DFT results

| crystal | space group | system | theory | remark | result | observed |
|---|---|---|---|---|---|---|
| 3R graphite (carbon) | - | Cl at a substitutional site, 1.56% Cl doping | TPSS | - | calculated widest gap near the Fermi level 0.275 eV; calculated gap between filled and empty levels 0.000 eV | undoped C (diamond, Fd-3m): band gap = 5.5 eV (bulk) |
| InGa2Al5As8 | Cm, monoclinic | - | HSE06 hybrid DFT | - | calculated widest gap near the Fermi level 1.799 eV; calculated gap between filled and empty levels 1.799 eV | - |
| Bi4Sb2SeTe8 | - | Cd-on-Sb substitution in a sheet, 1-in-4 replacement | HSE06 hybrid DFT | - | calculated widest gap near the Fermi level 1.074 eV; calculated gap between filled and empty levels 0.000 eV | - |
| W2CrTeO12 | P1, triclinic | neutral native O interstitial, supercell of 32 atoms | HSE06 hybrid DFT | - | calculated widest gap near the Fermi level 1.589 eV; calculated gap between filled and empty levels 1.589 eV; net spin moment of the cell 2 μB; largest spin moment on one atom 0.838 μB | - |
| ZrSnPt2S8 | P3m1, trigonal | neutral Li in an interstitial position, supercell of 36 atoms | HSE06 hybrid DFT | - | calculated widest gap near the Fermi level 0.557 eV; calculated gap between filled and empty levels 0.000 eV | - |
| BaClBr | Pnma, orthorhombic | - | HSE06 hybrid DFT | - | calculated widest gap near the Fermi level 6.212 eV; calculated gap between filled and empty levels 6.212 eV | - |
| vacancy-ordered double perovskite rubidium hexaiodotellurate(IV) | P4/mnc, tetragonal | - | DFT-LDA | - | calculated widest gap near the Fermi level 1.563 eV; calculated gap between filled and empty levels 1.563 eV | optical gap = 1.46 eV (300 K, diffuse reflectance) |
| Ba3Y4O9 | R3, rhombohedral | Sb-on-Y substitution (site 3 of 4), 1-in-8 replacement | DD-RSH-CAM | - | calculated widest gap near the Fermi level 4.604 eV; calculated gap between filled and empty levels 4.604 eV | undoped Ba3Y4O9 (R3): band gap = 5.59 eV (powder, diffuse reflectance) |
| Cd4Zn4S7Te | Pm | Al substituting for Zn (site 1 of 4), 1 in 8 | HSE06 hybrid DFT | - | calculated widest gap near the Fermi level 1.151 eV; calculated gap between filled and empty levels 0.000 eV | - |
| Na2SrSnI6 | R3, rhombohedral | Te-on-I substitution (site 1 of 2), 1-in-18 replacement | HISS | - | calculated widest gap near the Fermi level 2.560 eV; calculated gap between filled and empty levels 1.016 eV; net spin moment of the cell 1 μB; largest spin moment on one atom 0.334 μB | - |
| NaAg3HfS4 | P-43m | Hg substituting for Na, 1 in 4 | r2SCAN0 | doubtful | calculated widest gap near the Fermi level 1.827 eV | - |
| aluminium tetraoxycarbide | Cmc2_1, orthorhombic | Ti-on-Al substitution (site 2 of 3), 1-in-24 replacement | HSE06 hybrid DFT | - | calculated widest gap near the Fermi level 2.392 eV; calculated gap between filled and empty levels 2.327 eV; net spin moment of the cell 1 μB; largest spin moment on one atom 0.745 μB | - |
| barium tungsten oxide | C2/c, monoclinic | As-on-W substitution, 1-in-4 replacement | r2SCAN+rVV10 | - | calculated widest gap near the Fermi level 4.829 eV; calculated gap between filled and empty levels 0.084 eV | - |
| WMo3Se6Te2 | Cm, monoclinic | - | HSE06+D3(BJ) | - | calculated widest gap near the Fermi level 1.195 eV; calculated gap between filled and empty levels 1.195 eV | - |
| SrCaSi | F-43m, cubic | - | rSCAN | - | calculated widest gap near the Fermi level 0.608 eV; calculated gap between filled and empty levels 0.608 eV | - |
| zinc-blende AlP | F-43m | V substituting for Al, 1 in 27 | SCAN+rVV10 | - | calculated widest gap near the Fermi level 1.269 eV; calculated gap between filled and empty levels 1.269 eV | undoped AlP (zincblende, F-43m): band gap = 2.45 eV (298 K, indirect) |
| Ga8Te3SeS4 | P1, triclinic | neutral native Te interstitial, supercell of 32 atoms | r2SCAN+D4 | - | calculated widest gap near the Fermi level 0.835 eV; calculated gap between filled and empty levels 0.835 eV | - |
| BeHgS2 | I-42d, tetragonal | - | WC | - | calculated widest gap near the Fermi level 1.444 eV; calculated gap between filled and empty levels 1.444 eV | - |
| hafnium trisulphide | P2_1/m, monoclinic | Ir-on-Hf substitution, 25% Ir doping | DD-PBE0 | doubtful | calculated widest gap near the Fermi level 1.001 eV | undoped HfS3 (ZrSe3 type, P21/m): optical gap = 2.8 eV (optical absorption) |
| CsH6AsC2Se2 | C2/c | neutral Cs vacancy, 48-atom cell | DD-RSH-CAM | doubtful: the k-mesh, or the interpolation on it, may be too coarse | calculated widest gap near the Fermi level 3.250 eV; calculated gap between filled and empty levels 0.584 eV; largest spin moment on one atom 0.276 μB | - |
| Mg11SbZn6S18 | P1, triclinic | - | HSE06 hybrid DFT | - | calculated widest gap near the Fermi level 1.239 eV; calculated gap between filled and empty levels 1.239 eV; largest spin moment on one atom 0.337 μB | - |
| wolframite-type magnesium tungsten oxide | P2/c, monoclinic | Br-on-O substitution (next to 1 W), 1-in-16 replacement | DFT-LDA | - | calculated widest gap near the Fermi level 2.478 eV; calculated gap between filled and empty levels 0.254 eV | undoped MgWO4 (wolframite, P2/c): band gap = 4.06 eV (direct, optical absorption) |
| CaMgPO4F | C2/c, monoclinic | - | HISS | - | calculated widest gap near the Fermi level 8.787 eV; calculated gap between filled and empty levels 8.787 eV | - |
| ScVO4 | C2/c | Y substituting for Sc, 1 in 4 | DD-RSH-CAM | - | calculated widest gap near the Fermi level 4.906 eV; calculated gap between filled and empty levels 4.906 eV | undoped ScVO4 (I41/amd): optical gap = 3.49 eV (77 K, lowest band of the luminescence excitation spectrum) |